First-principles data

HfZr2Zn3Al6 (C2/m) was studied in DFT-r2SCAN, where its volume per atom equals 17 Å3/atom. Within DFT-r2SCAN, Ca₂Ga₃Si (Cm) is found to have a volume per atom of 21 Å3/atom. Cd₃Ga₃Sb₃SeS₂ (Cm) was studied in DFT-r2SCAN, where its volume per atom equals 28 Å3/atom. Sc2InAlN4 (Pm) was studied in r²SCAN+rVV10, where its volume per atom equals 13 Å3/atom. Within DFT-PBEsol, AgCu₈ (I4/mmm) (+1.6% biaxial strain in the (001) plane) is found to have a volume per atom of 12 Å3/atom. ordered Mg₀.₅Zn₀.₅Y (P4/mmm) was studied in DFT-PBEsol, where its volume per atom equals 24 Å3/atom. Within MACE-MPA-0+D3(BJ) (machine-learned potential), GeCu2O4 (C2/c) (+2.4% uniaxial strain along [100]) is found to have a volume per atom of 11 Å3/atom. TiIrCdAl (F-43m) was studied in vdW-DF-cx, where its volume per atom equals 16 Å3/atom. VSiO₂ (R-3m) was studied in DFT-r2SCAN, where its volume per atom equals 10 Å3/atom. Within r²SCAN+rVV10, TiSn2Se6 (C2/m) (-3% biaxial strain in the (001) plane) is found to have a volume per atom of 24 Å3/atom. Sb₂Se₂Te (R-3m) (at 6 GPa) was studied in r²SCAN+D3(BJ), where its volume per atom equals 26 Å3/atom. When Sb2Se2Te (R3m) at ambient pressure is measured, the volume is 28.79 Å³/atom (diffraction). Within DFT-r2SCAN, ordered MgSe₀.₅Te₀.₅ (R3m) is found to have a volume per atom of 30 Å3/atom.